Calculated properties

ordered Mg0.5Zn0.5SnAsP in C2, no. 5 / r²SCAN / volume 25.1 Å³ per atom
nickel beryllide in Pm-3m, no. 221 / PET-OMATPES scaled to r2SCAN, in a cluster expansion on structures that the potential relaxed and DFT didn't / share of antisites at 1000 K by a learned potential's cluster expansion, scaled to DFT 0.0 % / ordering energy by a learned potential's cluster expansion, scaled to DFT 258 meV per atom
NbMnB3 in Cmcm / GGA-PBEsol / formation energy -0.68 eV per atom
LiLa2RuO6 in P21/c / r²SCAN / formation energy -2.71 eV per atom
Ag2HgSiTe4 in I-42m, no. 121, interstitial Cu (Cu_i) / the study of a defect (r2SCAN, against HSE06's band edges) / defect's formation energy in mid-gap, under the growth that favours it 0.75 eV / interstitial's formation energy in mid-gap, from its element 0.49 eV
BiPd2Po in P-6m2, no. 187 / r2SCAN+rVV10 / volume 22.7 Å³ per atom
AsCl2Cs5S4 in Amm2, no. 38 / HSEsol / formation energy -1.34 eV per atom
α-Ga4GeO8 in C2/m, no. 12 / HSE / computed least direct gap 4.21 eV
B2 IrTi, (221) face / r2SCAN+rVV10 / surface energy 2.00 J/m²
ordered Hg0.4Cd0.4Zn0.2Se in I-4m2, no. 119 / HSE / computed least direct gap 0.78 eV / computed band gap with spin-orbit coupling 0.66 eV
Ni7Ta2 in C2/m, no. 12, (11-3) face, NM calculation / r²SCAN / work function 4.88 eV
Ba3SeO6 in R-3 / r²SCAN / formation energy -2.23 eV per atom
B3Co10Mn in Fm-3m, no. 225 / r²SCAN / density 8.06 g/cm³ / energy above competing phases 78 meV/atom / cohesive energy 5.02 eV/atom / states at Fermi level 0.88 per eV per atom
C3Nb2Zr2 in R-3m, no. 166 / r²SCAN / volume 13.5 Å³ per atom
CoLa16Ni11Rh4 in Fmm2, no. 42, NM calculation / r²SCAN / volume 22.9 Å³ per atom
Na4OI2 in I4/mmm / r²SCAN / density 3.52 g/cm³ / energy above competing phases -6 meV/atom / cohesive energy 2.84 eV/atom
Br4GdI2Na3 in P21/c, no. 14 / an estimate of Ce³⁺'s light (r2SCAN+U ΔSCF and a learned potential's force constants, scaled to measurement) / estimated energy of Ce³⁺'s 5d-4f emission 3.25 eV
ordered GeTe0.5Se0.5 in Pm, no. 6 / r²SCAN / bulk modulus 32 GPa [experimental value: GeTe0.5Se0.5 (alloy, R3m): bulk modulus 43 GPa (synchrotron powder XRD in a diamond anvil cell)]
Bi7GaO44Ti16 in P1, no. 1 / r2SCANh / net magnetic moment 0.00 μB per atom
CoNiSi4 in R-3m, no. 166, Rh in dilute solid solution / r²SCAN / heat of solution of Rh -1.49 eV / heat of solution of Rh at saturation 0.23 eV / change of volume by one atom of Rh 7.5 Å³
Ag5O4Si in Pnnm, no. 58 / HSEsol / net magnetic moment 0.00 μB per atom
AlEuPd2 in Pnma, no. 62 / r²SCAN / shear modulus 29 GPa / Young's modulus 79 GPa
CsO5Y3 in Pnma, no. 62 / HSE / computed least direct gap 5.45 eV
CuNb2Te4 in P21/m, no. 11 / r2SCAN+rVV10 / formation energy -0.45 eV per atom
magnesium chromate in C2/m, no. 12 / r²SCAN / shear modulus 43 GPa / Young's modulus 112 GPa
sulvanite-type copper tantalum sulfide / HSEsol / net magnetic moment 0.00 μB per atom
alpha-gallium / r2SCAN+rVV10 / formation energy 0.00 eV per atom
CGe5O24Zn12 in P1, no. 1 / r2SCANh / computed least direct gap 3.59 eV / computed band gap with spin-orbit coupling 3.59 eV / density 4.80 g/cm³ / energy above competing phases 51 meV/atom
La3Pt4Zn7 in C2/m, (310) surface / r²SCAN / work function 3.63 eV
hexagonal beryllium nitride / r2SCAN+rVV10 / net magnetic moment 0.00 μB per atom
Cd5Dy3 in Cmmm, no. 65 / r²SCAN / volume 24.4 Å³ per atom
ThZn2 in P6/mmm, no. 191, (11-22) face / r2SCAN+rVV10 / surface energy 1.39 J/m²